DFT results

Si5C3Ge2 (space group Cm)
functional: DFT (r2SCAN)
lattice parameter a: 11.49 Å
cell length b: 3.323 Å
cell length c: 8.368 Å
β (conventional cell): 119.8 °

CdHg5S6 (space group P31m)
functional: DFT (PBEsol)
crystal density: 7.133 g cm⁻³
average nearest-neighbour interatomic distance: 2.538 Å
lattice parameter a: 7.201 Å
cell length c: 6.780 Å
mean Cd–neighbor distance (4 nearest neighbors): 2.531 Å
mean Hg–neighbor distance (4 nearest neighbors): 2.548 Å

CrO2, (100) thin film, with a thickness of about 9 Å
functional: DFT (PBEsol)
lattice parameter a: 2.891 Å
cell length b: 4.394 Å
average nearest-neighbour interatomic distance: 1.824 Å
vertical distance between the top and bottom atoms: 8.405 Å

In2SbAs (space group No. 115)
functional: DFT (PBEsol)
remark: doubtful: the k-mesh, or the interpolation on it, may be too coarse
Voigt–Reuss–Hill shear modulus: 18.60 GPa
Young's modulus E in the Hill approximation: 49.48 GPa
Voigt-Reuss-Hill Poisson ratio ν_VRH: 0.330
polycrystalline longitudinal sound velocity: 3.606 km/s
isotropic aggregate VS: 1.816 km/s
elastic-constant Debye temperature TD: 192.2 K

Hf2RuNi (space group Fm-3m)
functional: DFT (PBE)
minimum optical phonon frequency ω_min at the Γ point (imaginary modes negative): 122.4 cm⁻¹

GeSi5N8 (space group No. 6), substitutional carbon impurity at the nitrogen site (site 7 of 8), with 12.5% carbon
functional: DFT (LDA)
M_tot per cell: 0.981 Bohr magnetons
max. atomic spin moment ms: 0.215 Bohr magnetons

wurtzite ZnSe (space group No. 186), at a (0001) biaxial strain of +0.75%
functional: hybrid DFT (HSE06)
calculated largest energy gap near the Fermi level: 2.628 eV
calculated gap between the highest occupied and lowest unoccupied levels: 2.628 eV
measured: ZnSe (P63mc): band gap 2.87 eV (at 15 K, by transmission spectroscopy, on a single crystal)

IrO2 (space group No. 136), neutral iridium vacancy, O-rich chemical potentials, 24 atoms per supercell, biaxial ε∥ = +0.75% in (001)
functional: DFT (PBE)
remark: doubtful: it includes the strain energy of another functional's geometry
formation enthalpy: 0.0 eV

(110)-oriented rock-salt AlN surface, 4.3 Å thick layer
functional: DFT (PBEsol)
IP: 4.4 eV
measured: AlN (P63mc): ionisation energy 9.5 eV (air-exposed epitaxial film, unchanged after sputter and anneal, synchrotron ARUPS)

(10-10)-oriented AgCl surface (space group No. 186), 3.6 Å thick layer
functional: HSE06@PBE
IP: 6.6 eV
measured: AgCl (Fm-3m): ionisation energy 6 eV (photoemission threshold)

(110)-oriented SnSiO4 surface (space group No. 20), 10.5 Å thick layer
functional: DFT (PBE)
conduction band minimum below the vacuum level: 5.9 eV

Al2GaInO6 (space group No. 146), neutral antisite gallium on the indium sublattice, 40-atom supercell
functional: HSE06@PBE
calculated largest energy gap near the Fermi level: 4.927 eV
calculated gap between the highest occupied and lowest unoccupied levels: 4.927 eV

SnO2, (001) film, about 8 Å thick, with Ge for the outermost Sn
functional: hybrid DFT (HSE06)
IP: 8.7 eV

BiSbSe3 (space group Pnma), (100) surface, 11.6 Å film
functional: HSE06@PBE
calculated band gap: 1.4 eV

NbTaLi2O6 (space group No. 146), neutral lithium vacancy (site 2 of 2), 40-atom cell, chemical potentials of the pure elements
functional: SevenNet-l3i5 (machine-learned potential)
formation enthalpy: 4.7 eV

(110)-oriented InSb surface, 11.7 Å thick layer
functional: PET-OMat-S (machine-learned potential)
E_surf: 0.3 J/m^2